{"formula": "antifluorite Li2Se", "xc": "LDA", "average volume per atom [Å³/atom]": 17.0, "experimental value": "volume 18.05 Å³/atom (diffraction)"}
{"formula": "LaZn5", "sg": "P6/mmm", "xc": "PBEsol", "average volume per atom [Å³/atom]": 17.4, "experimental value": "volume 18.36 Å³/atom (296 K, diffraction)"}
{"formula": "RuWMo2", "sg": "Fm-3m", "xc": "PBE", "average volume per atom [Å³/atom]": 15.6}
{"formula": "CuAl6", "sg": "R-3", "xc": "LDA", "average volume per atom [Å³/atom]": 15.0}
{"formula": "AlBNP", "sg": "P3m1", "case": "-1% [11-20] uniaxial strain", "xc": "PET-OMat-S (machine-learned potential)", "average volume per atom [Å³/atom]": 11.6}
{"formula": "2H-CuInO2", "sg": "P6_3/mmc", "xc": "revPBE", "average volume per atom [Å³/atom]": 14.8, "experimental value": "CuInO2 (R-3m): volume 13.60 Å³/atom (diffraction)"}
{"formula": "Hf2TaC2N", "sg": "P-3m1", "xc": "r2SCAN", "average volume per atom [Å³/atom]": 11.7}
{"formula": "AgAl", "sg": "Pmmn", "xc": "r2SCAN", "average volume per atom [Å³/atom]": 16.3, "experimental value": "AgAl (R-3m): volume 17.18 Å³/atom (diffraction)"}
{"formula": "hexagonal WC", "sg": "P-6m2", "case": "(10-10)-plane biaxial strain: +2.25%", "xc": "r2SCAN", "average volume per atom [Å³/atom]": 10.8, "experimental value": "unstrained WC (P-6m2): volume 10.38 Å³/atom (300 K, diffraction)"}
{"formula": "LiZn", "sg": "Pmma", "xc": "PBEsol", "average volume per atom [Å³/atom]": 14.2, "experimental value": "LiZn (Fd-3m): volume 15.14 Å³/atom (diffraction)"}
{"formula": "NbWC2", "sg": "P-6m2", "xc": "SevenNet-l3i5 (machine-learned potential)", "average volume per atom [Å³/atom]": 11.0}
{"formula": "SiTaC2", "sg": "R-3m", "xc": "PET-MAD-S 1.6 (machine-learned potential)", "average volume per atom [Å³/atom]": 9.8}
{"formula": "NbRh3", "sg": "Pm-3m", "xc": "PBEsol", "average volume per atom [Å³/atom]": 14.2, "experimental value": "volume 14.43 Å³/atom (diffraction)"}
{"formula": "cubic SrCl2", "case": "-3% [111] uniaxial strain", "xc": "PBE+D3", "average volume per atom [Å³/atom]": 28.3, "experimental value": "unstrained SrCl2 (Fm-3m): volume 28.23 Å³/atom (diffraction)"}
{"formula": "rocksalt YSe", "xc": "PBE", "average volume per atom [Å³/atom]": 24.0, "experimental value": "volume 23.76 Å³/atom (diffraction)"}
{"formula": "MoSiAs", "sg": "P4/nmm", "xc": "PBEsol", "average volume per atom [Å³/atom]": 15.1}